Calculated properties

| compound | space group | case | functional | remark | result | observed |
|---|---|---|---|---|---|---|
| MgZnO2 | R-3m | - | r2SCAN meta-GGA | - | E_f -2.30 eV per atom | - |
| Hg1 P4 Si2 Zn1 | No. 82 | - | DFT-LDA | doubtful | electron band mass 0.33 m_0 | - |
| Cu3Au-type Ni3In | - | - | DFT (PBEsol) | - | calculated band gap 0.00 eV | Ni3In (P63/mmc): band gap = 0 eV (a metal, no gap) |
| Au3 P1 Se4 | No. 121 | - | HSE06 hybrid DFT | - | E_f 0.03 eV per atom | - |
| Co2 Ir1 | No. 164 | - | DFT (PBEsol) | - | average volume per atom 11.9 Å³/atom | - |
| TaTiNi2 | P4/mmm | - | TM | - | average volume per atom 13.7 Å³/atom | - |
| Ga1 Sc5 Te4 | No. 87 | - | r2SCAN meta-GGA | - | density of states within about 0.2 eV of the Fermi energy 0.492 states/eV per atom | - |
| Pd2 Ta3 | No. 139 | - | PBEsol+DMFT | - | largest persistent d-electron local moment in the paramagnet 0.012 μ_B; largest instantaneous d-shell magnetic moment 0.801 μ_B; quasi-particle mass in units of the bare band mass 1.007 | - |
| SrPb2Te3 | P-3m1 | - | r2SCAN meta-GGA | - | elastic constant C13 30.04 GPa; elastic constant C33 60.10 GPa; elastic constant C44 35.77 GPa; νH 0.251; polycrystalline P-wave velocity 3.230 km s⁻¹; polycrystalline shear wave velocity 1.862 km s⁻¹ | - |
| ZrSiO4 | R-3m | - | MACE-MPA-0 (machine-learned potential) | - | E_f -2.58 eV per atom | ZrSiO4 (zircon, I41/amd): formation enthalpy = -2033.4 kJ/mol (298 K) |
| Au1 Mn3 Nb2 | No. 194 | - | MACE-MPA-0 (machine-learned potential) | - | E_f -0.05 eV per atom | - |
| Pb1 S1 Se1 | No. 115 | - | r²SCAN+D3(BJ) | doubtful: it relaxed to a cell whose proportions differ from the given one's by over 8% | elastic constant C33 27.80 GPa; elastic constant C44 4.26 GPa; νH 0.387 | - |
| Ga4 In3 N7 | No. 160 | - | r2SCAN meta-GGA | - | elastic constant C33 347.6 GPa; elastic constant C44 61.98 GPa; νH 0.299; hardness (Vickers, empirical estimate) 11.52 GPa; polycrystalline P-wave velocity 6.394 km s⁻¹; polycrystalline shear wave velocity 3.423 km s⁻¹ | - |
| Cu1 La1 Li1 Pd1 | No. 160 | - | HSE06 hybrid DFT | - | density of states within about 0.2 eV of the Fermi energy 0.397 states/eV per atom; average Fermi velocity 5.362 10⁵ m/s | - |
| Co4 Cu1 Mn1 Sn2 | No. 123 | +0.75% biaxial strain in the (001) plane | DFT (PBEsol) | - | magnetization M 0.69 μ_B/atom | - |
| C3H9ClSi | No. 11 | at 2 GPa | DFT-LDA | doubtful | hole conductivity effective mass (directional harmonic mean) 1.587 m_0 | - |
| In1 N3 W1 | No. 26 | - | PET-MAD-S 1.6 (machine-learned potential) | - | E_f -0.14 eV per atom | - |
| Ge1 Ni1 Ti1 | No. 189 | - | DFT (PBEsol) | - | E_f -0.72 eV per atom | - |
| calcite-type ferric borate | No. 167 | - | r2SCAN meta-GGA | - | magnetization M 0.00 μ_B/atom | - |
| Co1 Nb1 Se2 | No. 115 | - | DFT-LDA | - | magnetization M 0.00 μ_B/atom | - |
| Cd3 Pb2 S6 Sn1 | No. 156 | - | DFT (PBEsol) | - | arithmetic mean of the Voigt and Reuss shear moduli 31.17 GPa; Hill-averaged Young's modulus 81.61 GPa; elastic constant C11 109.0 GPa; elastic constant C12 49.93 GPa; elastic constant C13 54.78 GPa | - |
| Al2 Fe1 Rh1 | No. 123 | on the lattice of FeCoAl2 | DFT (PBEsol) | - | elastic constant C12 199.2 GPa; elastic constant C13 192.5 GPa; elastic constant C33 463.9 GPa; elastic constant C44 171.8 GPa; largest atomic spin magnetic moment 0.316 μ_B; νH 0.270 | - |
| Ag2CdGeTe3Se | Cm | - | r2SCAN meta-GGA | - | K0 44 GPa | - |
| Co3 Ti5 | No. 123 | at 9 GPa | DFT (PBEsol) | - | calculated band gap 0.00 eV | - |
| Na2 Se4 Si1 Zn1 | No. 82 | at 4 GPa | HSE06 hybrid DFT | - | dilatation ΔV/V -12.29 % | - |
| ordered HfS0.5Se1.5 | - | isolated sheet | r2SCAN meta-GGA | - | mean nearest-neighbour (NN) spacing 2.604 angstrom; separation of the outermost nuclei along the surface normal 3.142 angstrom; a 3.734 angstrom; unit-cell edge length b 6.464 angstrom; mean bond length between the Hf site and its 6 nearest neighbours 2.638 angstrom | - |
| scheelite zirconium orthogermanate | - | - | TASK | - | calculated band gap 5.36 eV | - |
| C12H12Cl4CuN2 | No. 2 | - | optB88-vdW | - | largest atomic spin magnetic moment 0.467 μ_B | - |
| Cl2 I2 K2 Mg1 | No. 139 | - | DFT-LDA | - | lowest optical phonon frequency at Γ (imaginary shown as negative) 43.09 cm^-1; average high-frequency dielectric constant 3.368; optical absorption threshold at 10 per micron 4.955 eV; optical reflectivity at a wavelength of 589 nm 11.30 %; n at 589 nm 2.013; optical constant k at λ = 589 nm 0.000 | - |
| BaMn2PSb | I4mm | spins alternating (001) planes | r2SCAN meta-GGA | - | magnetization M 0.00 μ_B/atom | - |
| Ag1 Bi2 Cu2 La1 | No. 164 | - | HSE06 hybrid DFT | - | calculated band gap 0.00 eV | - |
| Cs2 F2 I4 Re1 | No. 139 | - | DFT (PBEsol) | - | average volume per atom 37.7 Å³/atom | - |